Calculations on hexagonal Bi2Ti2Po2S3 (P-6m2) with rev-vdW-DF2 yield an average volume per atom of 24.7 Å³/atom.
Calculations on tetragonal Cs2In3 (I4/mmm) with r2SCAN meta-GGA yield an average volume per atom of 40.7 Å³/atom. When Cs2In3 (I-4m2) is measured, the volume is 39.42 Å³/atom (diffraction).
Calculations on hexagonal GaSeBr (P6_3mc) with HSE06+D3 yield an average volume per atom of 26.5 Å³/atom.
Calculations on Cs2SiSb2 (Ibam) with r2SCAN meta-GGA yield an average volume per atom of 43.6 Å³/atom.
With r2SCAN+rVV10, we obtain for tetragonal HgGaAlTe4 (I-4) an average volume per atom of 32.0 Å³/atom.
With r2SCAN meta-GGA, we obtain for RbZnAlP2 (Pnma) an average volume per atom of 21.8 Å³/atom.
Calculations on CaSO4·2H2O gypsum with r2SCAN meta-GGA yield an average volume per atom of 10.2 Å³/atom. Experimentally, it has a volume of 10.32 Å³/atom (diffraction).
Calculations on orthorhombic AlPSe4 (I222) with r2SCAN+rVV10 yield an average volume per atom of 27.9 Å³/atom.
With HSE06 hybrid DFT, we obtain for tetragonal RbCaF3 (I4/mcm) an average volume per atom of 17.9 Å³/atom. As measured, RbCaF3 (Pm-3m) has a volume of 17.56 Å³/atom (diffraction).
Calculations on BaMgTa2O6 (R3) with r2SCAN meta-GGA yield an average volume per atom of 12.7 Å³/atom.
With r2SCAN meta-GGA, we obtain for Nb2Se3 (P21/m) an average volume per atom of 20.6 Å³/atom. In experiments on it, the volume is 20.02 Å³/atom (diffraction).
Calculations on Ga2Se3 (R3m) with r2SCAN meta-GGA yield an average volume per atom of 24.2 Å³/atom. In experiments on Ga2Se3 (Cc), the volume is 24.56 Å³/atom (diffraction).